Simulation summary

compound; space group; case; theory; volume [Å3/atom]; measured
AgAuZnSiTe4; I-4; -; PET-MAD-S 1.6 (machine-learned potential); 29.6; -
HfV2SiC4; P3m1; pressure: 4 GPa; PET-OMAD-S (machine-learned potential); 11.6; -
PdAuSn6; R-3; -; HSE12; 24.6; -
Sr2Co2In; Immm; non-spin-polarized; r2SCAN; 23.2; -
PtPd4Cu3; Pmmm; -; EAM (force field); 13.7; -
Cr2GaN; R3m; non-spin-polarized; r2SCAN; 10.9; -
W3MoCu2Co10; P4/mmm; pressure: 5 GPa; r2SCAN; 11.4; -
C5H9NO6S; P-1; -1.5% [001] uniaxial strain; HSE06+D3; 9.7; unstrained C5H9NO6S (P-1): volume 10.08 Å³/atom (295 K, diffraction)
Ti3MoAl2; Cmmm; under biaxial strain of -1.5% in the (100) plane; r2SCAN; 15.6; -
Ta4RuCo7; P2/m; -; SevenNet-0 (machine-learned potential); 13.1; -
Fe5Pt2PdNi2; P4/mmm; under biaxial strain of -2.4% in the (100) plane; PBEsol; 12.0; -
SrCaP4O8; Cm; -; r2SCAN+D3(BJ); 15.5; -
NbIrGa5; P4/mmm; at 10 GPa; PET-OMat-S (machine-learned potential); 15.7; -
ScRh2CoB; P4/mmm; -; PBEsol; 12.8; -
hexagonal lanthanum sesquioxide; -; -; r2SCAN; 16.4; La2O3 (Ia-3): volume 18.62 Å³/atom (diffraction)
HgZnSe2; Cm; -0.75% uniaxial strain along [11-20]; r2SCAN; 26.0; -